When LiAgScAlS$_4$ in I$\bar{4}$, No. 82 is calculated with DFT (PBEsol), the θ$_D$^el is 252.9 K.

When POF in P2$_1$, No. 4 (under uniaxial strain of +3.6% in the [001] direction, other dimensions fixed) is calculated with r2SCAN+D3(BJ) (remark: doubtful), the directionally averaged hole effective mass (harmonic mean) is 1.134 m_0.

We ran DFT (r2SCAN) on CrMoAs$_2$ in Pmc2$_1$, No. 26 (under an applied pressure of 12 GPa) and found that its average volume per atom is 14.2 Å³/atom.

We ran DFT (PBEsol) on Mn$_3$Pt in Pm$\bar{3}$n, No. 223 (remark: not the ground state) and found that its average volume per atom is 11.8 Å³/atom. Measurements on Mn3Pt (Pm-3m) find a volume of 14.08 Å³/atom (diffraction).

When Pd$_{12}$CuSn$_3$ in P4/mmm, No. 123 is calculated with DFT (PBEsol), the ρ is 11.55 g/cc, the average nearest-neighbour interatomic distance is 2.753 Å, the cell length a is 3.953 Å, the c is 15.60 Å and the average nearest-neighbor distance at the 12-coordinate Cu site is 2.727 Å.

When HfSc$_3$Zn$_2$Al$_6$ in R3m, No. 160 is calculated with DFT (PBEsol), the formation energy per atom is -0.46 eV atom⁻¹.

When Co$_4$Si in I4/m, No. 87 (spin-paired calculation) is calculated with DFT (PBEsol), the density of states within about 0.4 eV of the Fermi energy is 1.544 states/eV per atom and the ΔE vs. the FM-initialized calculation is 15.05 meV per Co atom.

When C8H22N2O20 in P-1 (at 4.5 GPa) is calculated with DSH, the computed direct gap E$_g$,dir is 7.242 eV. As measured, C8H22N2O20 (P-1) at ambient pressure has an optical gap of 4.01 eV.